Simulation summary

Crystal	Symmetry	Case	Method	Remark	Result	experiment
rhombohedral CdZnSeTe	R3m	-2.4% biaxial strain parallel to (10-10)	MACE-MPA-0 (machine-learned potential)	-	lowest zone-center optical phonon frequency (negative if imaginary) 30.55 cm-1	-
tetragonal CaCdSn2	P4/mmm	-	DFT (PBE)	-	average volume per atom 26.2 Å3/atom	-
monoclinic AuGaBr4	C2/m	at the lattice parameters of AuInBr4	DFT-LDA	doubtful: the gap is so narrow that the bands may be inverted	direction-averaged hole mass mh (harmonic mean) 1.822 m_0	-
w-boron nitride	-	-	PW91	-	mean high-frequency relative permittivity 4.587; isotropically averaged refractive index n(λ → ∞) 2.142; refractive index difference ne − no 0.037	BN (cubic, F-43m): refractive index 2.12; BN (hexagonal layered (hBN), P63/mmc): size of the birefringence 0.9 (single crystal, at 250 nm, optically negative, imaging spectroscopic ellipsometry); BN (zincblende, F-43m): electronic permittivity 4.46 (300 K)
TaNb2C3	Cm	-	DFT (PBE)	doubtful: it includes the strain energy of another functional's geometry	formation energy per atom -0.54 eV atom⁻¹	-
epsilon-iron monosilicide	-	uniaxial strain ε = -3% along [111]	GW (G0W0 from PBE)	doubtful: the gap is so narrow that the bands may be crossed or inverted	calculated band gap 0.11 eV	unstrained FeSi (cubic, P213): band gap 0.06 eV (single crystal, electrical resistivity)
monoclinic Sn3SiGe4	Cm	+1% biaxial strain parallel to (001)	DFT (PBE)	-	average volume per atom 28.2 Å3/atom	-
monoclinic SnSiO4	P2	-	DFT (PBE)	-	θD from the mean sound velocity 287.8 K	-
trigonal HfZrNbN3	P3m1	-	PBE+D3(BJ)-ATM+SOC	-	average volume per atom 11.3 Å3/atom	-
Ti3WCo8	R3m	-	DFT (PBEsol)	-	average volume per atom 11.7 Å3/atom	-
monoclinic TiPtS2Se2	P2/m	-	HSEsol	-	calculated band gap 0.79 eV	-
AgSbBr4	P3m1	-	DFT-LDA	-	me* 1.19 m_0	-
cubic Li2InPb	Fm-3m	+3% biaxial strain parallel to (001)	DFT (PBE)	-	average volume per atom 21.9 Å3/atom	-
rhombohedral CaAl2ZrO6	R32	at a pressure of 4.5 GPa	GW (G0W0 from PBE)	-	calculated minimum direct band gap 5.604 eV	-
tetragonal Y2AuAgSb4	P-4m2	-	PET-OMat-S (machine-learned potential)	-	elastic stiffness c44 32.80 GPa	-
monoclinic IrCoNi2Si4	Pm	at the lattice parameters of IrPtNi2Si4	DFT (PBE)	-	DOS near EF (about ±0.2 eV) 0.351 states/eV per atom	-
baddeleyite titanium dioxide	-	at a pressure of 6 GPa	SevenNet-0+D3(BJ) (machine-learned potential)	-	enthalpy difference with respect to the cubic fluorite structure -119.0 meV atom⁻¹	-
orthorhombic Ga3CeO4	Amm2	at a pressure of 15 GPa	SevenNet-l3i5 (machine-learned potential)	-	average volume per atom 11.7 Å3/atom	-
tetragonal Ba2SbF	P4/mmm	-	SevenNet-0 (machine-learned potential)	-	bulk elastic modulus 30 GPa	-
hexagonal Al2NP	P-6m2	-	TPSS	-	me* 0.18 m_0	-
orthorhombic Mg2Cd4ZnHgTe8	Imm2	+1% biaxial strain parallel to (001)	DFT (PBE)	-	largest Te–ligand distance in the first coordination shell 2.887 angstrom; lattice strain perpendicular to the (001) planes -1.284 %	-
tetragonal Ba2ZrSnO6	P4/mmm	-	DFT (PBEsol)	-	formation energy per atom -2.89 eV atom⁻¹	-
Ga3GdO6	Cm	-	DFT (PBEsol)	-	magnetic moment per atom 0.70 μ_B/atom	-
cubic potassium selenide	Fm-3m	at the lattice parameters of K2S	PBE0@PBE	-	calculated minimum direct band gap 4.514 eV	-
monoclinic In8P7Sb	Cm	-	PET-OMat-S (machine-learned potential)	-	average volume per atom 27.6 Å3/atom	-
tetragonal SnGeSeTe	P4mm	-	PET-OMat-S (machine-learned potential)	-	lowest zone-center optical phonon frequency (negative if imaginary) 39.24 cm-1	-
hexagonal Ga3V3N8	P-6	-	SevenNet-0 (machine-learned potential)	-	lowest zone-center optical phonon frequency (negative if imaginary) -68.83 cm-1	-
Al3PAsSb	Cm	on the lattice of Ga3PAsSb	PET-OMat-S (machine-learned potential)	-	lowest zone-center optical phonon frequency (negative if imaginary) 77.96 cm-1	-
monoclinic Hf3Zr3O2	C2	+2% biaxial strain parallel to (001)	DFT (PBEsol)	doubtful	shortest O nearest-neighbour distance 2.231 angstrom	-
monoclinic Sn3SiO8	C2/m	-	DFT (PBEsol)	-	direction-averaged hole mass mh (harmonic mean) 1.480 m_0	-
gahnite (zinc aluminate)	-	-	revPBE	doubtful: it includes the strain energy of another functional's geometry	formation energy per atom -2.45 eV atom⁻¹	formation enthalpy -2071 kJ/mol (298 K)
trigonal tellurium	-	-	SCAN	without LO-TO splitting	maximum zone-center phonon frequency (no LO-TO splitting) 131 cm-1	highest zone-centre phonon 141 cm⁻¹ (Raman at room temperature)